- ordered GaP0.2As0.4Sb0.4 (R3m, rhombohedral), pressure: 1.5 GPa: DFT-PBE V/N 24.9 Å³/atom
- SnCuO2 (P4mm, tetragonal): optB88-vdW V/N 15.3 Å³/atom
- ordered Ge0.25Si0.75O2 (C2, monoclinic): DFT-PBE V/N 15.3 Å³/atom
- ordered In0.25Ga0.5Al0.25Sb (P1, triclinic), 67% unlike-species pairs, P1 ordering: DFT-PBEsol V/N 30.3 Å³/atom
- ordered PbCdS1.75Se0.25 (Cm, monoclinic): PET-MAD-S 1.6 (machine-learned potential) V/N 29.1 Å³/atom
- K2CdF2Br2 (P4/mmm, tetragonal): r²SCAN+D3(BJ) V/N 26.8 Å³/atom
- Li2GeO3 (lithium metagermanate) (Cmc21, orthorhombic): PET-MAD-S 1.6 (machine-learned potential) V/N 10.5 Å³/atom; vs experiment: volume = 10.66 Å³/atom (diffraction)
- diamond-cubic germanium: DFT-PBE V/N 24.0 Å³/atom; vs experiment: volume = 22.63 Å³/atom (diffraction)
- CdZn5S3Se3 (P3m1, trigonal): Stillinger-Weber (force field) V/N 22.2 Å³/atom
- θ-alumina (C2/m, monoclinic), -0.5% uniaxial deformation along [010]: DFT-PBE V/N 9.6 Å³/atom; vs experiment: unstrained Al2O3 (C2/m): volume = 9.37 Å³/atom (diffraction)
- thortveitite-type indium disilicate, under biaxial strain of +3% in the (100) plane: DFT (LDA) V/N 12.1 Å³/atom; vs experiment: unstrained In2Si2O7 (C2/m): volume = 11.89 Å³/atom (300 K, diffraction)
- Na6MnTe4 (P63mc, hexagonal), spin-restricted: DFT-PBEsol V/N 28.7 Å³/atom; vs experiment: Na6MnTe4 (P63mc): volume = 31.36 Å³/atom (diffraction)
- BiSbO4 (bismuth antimonate) (Cmmm, orthorhombic), +2.4% uniaxial deformation along [010]: PET-MAD-S 1.6 (machine-learned potential) V/N 14.6 Å³/atom; vs experiment: unstrained BiSbO4 (C2/c): volume = 12.86 Å³/atom (293 K, diffraction)
- TeSe (P4/mmm, tetragonal), -2.25% uniaxial deformation along [110]: PBEsol+SOC V/N 26.2 Å³/atom
- Ru2CTe (Pmn21, orthorhombic), under biaxial strain of -0.8% in the (001) plane: PET-OMAD-S (machine-learned potential) V/N 15.1 Å³/atom
- TiNb2TaO8 (Pm), -0.8% biaxial strain in the (010) plane: DFT-PBEsol V/N 11.3 Å³/atom
- Ga3SbSe3Te3 (Cm, monoclinic): DFT-PBEsol V/N 27.7 Å³/atom
- ordered W0.8Mo0.2N (P-6m2, hexagonal): DFT (LDA) V/N 9.9 Å³/atom
- ZrSiO4 (zirconium silicate) (P21/c, monoclinic): DFT-PBEsol V/N 10.0 Å³/atom; vs experiment: ZrSiO4 (I41/amd): volume = 10.91 Å³/atom (diffraction)
- Bi2SeTe2 (R-3m): DFT (LDA) V/N 30.6 Å³/atom
- magnesite (MgCO3) (R-3c): r²SCAN+rVV10 V/N 9.2 Å³/atom; vs experiment: volume = 9.31 Å³/atom (diffraction)
- ilmenite-type zinc metastannate (R-3, rhombohedral): DFT-PBE V/N 11.9 Å³/atom
- HfZr4N5 (R-3m): DFT-PBE V/N 12.0 Å³/atom
- InGaO3 (Cm): DFT-PBEsol V/N 12.0 Å³/atom; vs experiment: InGaO3 (P63/mmc): volume = 11.42 Å³/atom (diffraction)